Computed values

crystal; symmetry; case; experimental value; functional; theoretical smallest direct gap [eV]
θ-alumina; C2/m; (100) facet, 17.4-Å-thick slab; bulk Al2O3 (R-3c): band gap = 9.0 eV; GGA-PBEsol; 4.611
Ge1 Se6 Sn2; C2/m; 2D sheet, 2-layer-thick film; -; LDA (VWN); 0.179
Ca1 Cd1 O8 S2; Amm2; (010) facet, 3.5-Å-thick slab; -; HSE06@PBE; 5.146
Bi1 Sb3 Se3 Te3; Cm; 2D sheet, 1 monolayer; -; PBEsol+D3(BJ); 1.082